First-principles data

PBE gives cubic MgCdCo4O8 (F-43m) (ε_biax = +1.5% in the (110) plane) a mean atomic volume of 10.4 Å^3/atom.

PBE predicts that orthorhombic CaVSi2 (Pnma) has a mean atomic volume of 18.3 Å^3/atom.

PET-MAD-S 1.6 (machine-learned potential) predicts that monoclinic ordered Hf0.4Ti0.6N (C2/m) (ε_biax = +1% in the (001) plane) has a mean atomic volume of 10.6 Å^3/atom.

PBEsol gives rhombohedral Sn2Pb3Si3 (R3m) (ε_biax = +1% in the (0001) plane) a mean atomic volume of 33.0 Å^3/atom.

non-SCC DFTB (tight binding) predicts that stishovite (silica) (P42/mnm) (+1.5% strain applied along the [110] axis) has a mean atomic volume of 7.6 Å^3/atom. Experimentally, unstrained SiO2 (P42/mnm) has a volume of 7.75 Å³/atom (diffraction).

PBE predicts that Ag2HgI4 (I-4) has a mean atomic volume of 40.3 Å^3/atom. Measurements on it find a volume of 36.01 Å³/atom (diffraction).

PET-OMat-S (machine-learned potential) gives Cd5ZnS3Se3 (P3m1) (-1% biaxial strain in the (0001) plane) a mean atomic volume of 26.6 Å^3/atom.

PET-OMat-S (machine-learned potential) gives rhombohedral PdCoNi6 (R-3m) a mean atomic volume of 11.5 Å^3/atom.

PET-OMat-S (machine-learned potential) gives CuFeRh2F12 (P-1) a mean atomic volume of 12.6 Å^3/atom.

PBEsol gives δ′-niobium nitride (P63/mmc) (ε_biax = +0.8% in the (0001) plane) a mean atomic volume of 10.6 Å^3/atom. Measurements on unstrained NbN (P63/mmc) find a volume of 10.55 Å³/atom (diffraction).

r²SCAN predicts that hexagonal Cd2Pb (P63/mmc) (pressure: 6 GPa) has a mean atomic volume of 23.4 Å^3/atom.

Stillinger-Weber (force field) gives monoclinic Cd4ZnHgTe6 (Pm) (+2.25% strain applied along the [010] axis) a mean atomic volume of 33.2 Å^3/atom.

MACE-MPA-0 (machine-learned potential) gives cubic Ba2CoWO6 (Fm-3m) a mean atomic volume of 14.1 Å^3/atom. When Ba2CoWO6 (Fm-3m) is measured, the volume is 13.33 Å³/atom (diffraction).

rVV10 predicts that β1-PdZn has a mean atomic volume of 14.8 Å^3/atom. As measured, it has a volume of 14.06 Å³/atom (diffraction).

PBEsol gives cubic Mo2Co (Fm-3m) (pressure: 8 GPa) a mean atomic volume of 14.7 Å^3/atom.

PBEsol gives orthorhombic LuYSc2O6 (Imm2) a mean atomic volume of 12.2 Å^3/atom.

PET-MAD-S 1.6 (machine-learned potential) predicts that orthorhombic AlSc2N3 (Immm) (+0.5% strain applied along the [001] axis) has a mean atomic volume of 10.4 Å^3/atom.

PET-OMat-S (machine-learned potential) predicts that cubic CdNi3O4 (Pm-3m) has a mean atomic volume of 10.7 Å^3/atom.

PBE predicts that tetragonal PbTi2SnS6 (P4/mmm) has a mean atomic volume of 21.6 Å^3/atom.

PBEsol gives orthorhombic ordered Ge0.8Si0.2 (Imma) (ε_biax = -2% in the (010) plane) a mean atomic volume of 21.5 Å^3/atom.

PET-OMat-S (machine-learned potential) gives FeCo2Ni (P4/mmm) (-1% biaxial strain in the (100) plane) a mean atomic volume of 10.9 Å^3/atom.

EAM (force field) predicts that Zr3Ta2 (P3m1) (remark: doubtful: it relaxed to a cell whose proportions differ from the given one's by over 8%) has a mean atomic volume of 21.1 Å^3/atom.

PBEsol predicts that cuprite-type silver(I) oxide has a mean atomic volume of 17.5 Å^3/atom. When it is measured, the volume is 17.98 Å³/atom (diffraction).

PET-OMAD-S (machine-learned potential) predicts that In (I4/mmm) (at 2 GPa) (remark: doubtful: it relaxed to a cell whose proportions differ from the given one's by over 8%) has a mean atomic volume of 24.5 Å^3/atom. As measured, In (I4/mmm) at ambient pressure has a volume of 26.02 Å³/atom (diffraction).